Computed values

r²SCAN gives monoclinic Si [C2/m, no. 12] an atomic volume of 21.5 Å³/atom. Measurements on Si (Fd-3m) find a volume of 20.02 Å³/atom (298 K, diffraction).
r²SCAN predicts that Na3MoSe3 [R-3] has an atomic volume of 27.4 Å³/atom.